DFT results

Calculations on TaFe [Pm3̄m, #221] (spin arrangement: tetrahedral) with DFT-PBEsol yield a magnetic moment of 0.00 μB/atom. Calculations on C₂₀H₂₄N₄O₁₀ [P1̄, #2] (at p = 1.5 GPa) with r2SCAN+D3(BJ) (remark: doubtful: the cell isn't fully relaxed) yield a hole mass (harmonic mean over directions) of 3.967 m_e. Calculations on Mo₃Co₂Ni [P6̄m2, #187] (in the Mo₃Ru₂Ni lattice) with DFT-r2SCAN yield an elastic constant C44 of 47.11 GPa and a largest spin moment on one atom of 1.572 μB. With DFT (LDA), we obtain for ScAu₄Sn [F4̄3m, #216] a calculated band gap of 0.00 eV. With MN12-SX, we obtain for MgZr₂Mo [P4/mmm, #123] a density of states within about 0.2 eV of the Fermi level of 0.735 states/eV per atom and a mean Fermi velocity of 4.214 10⁵ m/s. With DFT-r2SCAN, we obtain for RuMnPt₃Ni [P4mm, #99] (at p = 2 GPa) (remark: doubtful) a volume of 14.0 Å³/atom. With DFT-PBEsol, we obtain for Al₄GaN₅ [I4̄m2, #119] (remark: doubtful) a hole mass (harmonic mean over directions) of 0.689 m_e. With DFT-r2SCAN, we obtain for V₁₁Co [Immm, #71] (+2.4% [001] uniaxial strain) a volume of 12.9 Å³/atom. With PET-OMat-S (machine-learned potential), we obtain for Zr2TiCo3Cu6 [Fmmm] (+0.8% biaxial strain in the (001) plane) a volume of 13.4 Å³/atom. Calculations on Hf₂Al [Cmcm, #63] with DFT-PBEsol yield an elastic Debye temperature of 287.0 K. With PET-OMat-S (machine-learned potential), we obtain for Mo2Mn3Al [Cmmm] (remark: without LO-TO splitting) a highest zone-center phonon of 382 cm-1. Calculations on MnFeCoNi₅ [Amm2, #38] with DFT-PBEsol yield a bulk modulus of 212 GPa. With DFT (LDA), we obtain for MoReS₄ [P6̄m2, #187] (at p = 1.5 GPa) a calculated band gap of 0.00 eV. Calculations on caesium uranate [Cmmm, #65] with DFT-PBEsol yield a bulk modulus of 38 GPa. Calculations on rhombohedral elemental sulfur (at p = 1 GPa) with rev-vdW-DF2 yield a volume of 21.3 Å³/atom. Measurements on S (R-3) at ambient pressure find a volume of 24.10 Å³/atom (diffraction). Calculations on Zr6FeCd5 [Immm] (at 4 GPa) with DFT (LDA) yield a density of states within about 0.4 eV of the Fermi level of 0.803 states/eV per atom.